{"compound": "hafnium monosilicide", "space_group": "F-43m", "method": "DFT (PBE)", "remark": "doubtful: the gap is so narrow that the bands may be crossed or inverted", "calculated E_gap [eV]": 0.09}
{"compound": "InGaS2", "system": "sheet, on the lattice of InGaSe2", "method": "r2SCAN+SOC", "remark": "doubtful", "ionisation energy [eV]": 6.26}
{"compound": "ThRu₂ intermetallic", "space_group": "Fd-3m", "system": "biaxially strained by +2% in the (001) plane, cell otherwise fixed", "method": "CHGNet 0.3.0 (machine-learned potential)", "remark": "without LO-TO splitting", "maximum zone-center phonon frequency (no LO-TO splitting) [cm^-1]": 43}
{"compound": "NiAs-type MoN", "space_group": "P63/mmc", "system": "-0.5% uniaxial strain along [0001]", "method": "DFT (LDA)", "DOS near EF (about ±0.2 eV) [states/eV per atom]": 0.790, "average vF [10⁵ m/s]": 3.695}
{"compound": "LiCaHSiO4", "space_group": "P21", "method": "DFT (PBEsol)", "hole effective mass (harmonic mean over directions) [m_0]": 1.570}
{"compound": "SnGa₄Se₇ (tin gallium selenide)", "space_group": "Pc", "system": "uniaxially strained by +0.5% along [001]", "method": "DFT (PBEsol)", "calculated E_gap [eV]": 1.65, "measured": "unstrained SnGa4Se7 (Pc): band gap 2.55 eV"}
{"compound": "VSeTe", "system": "atomically thin sheet", "method": "DFT (PBE)", "magnetic moment per atom [μB/atom]": 0.29}
{"compound": "Sc₂Se₂Te", "space_group": "R-3m", "method": "DFT (LDA)", "cell volume per atom [Å3/atom]": 24.4}
{"compound": "ordered Hf₀.₅Zr₀.₅SeTe", "space_group": "P-3m1", "system": "+1.5% equibiaxial strain in (0001)", "method": "rev-vdW-DF2", "cell volume per atom [Å3/atom]": 28.1}
{"compound": "CoNiSi₄ (cobalt nickel silicide)", "space_group": "R-3m", "system": "uniaxially strained by +0.75% along [11-20]", "method": "MACE-MPA-0 (machine-learned potential)", "cell volume per atom [Å3/atom]": 13.2}
{"compound": "Sr₂ZrNbO₆ (strontium zirconium niobium oxide)", "space_group": "P4/mmm", "method": "DFT (LDA)", "cell volume per atom [Å3/atom]": 13.2}
{"compound": "CdPbS₂O₆", "space_group": "Pm", "system": "uniaxially strained by +1% along [001]", "method": "GLLB-SC", "calculated E_gap [eV]": 4.41}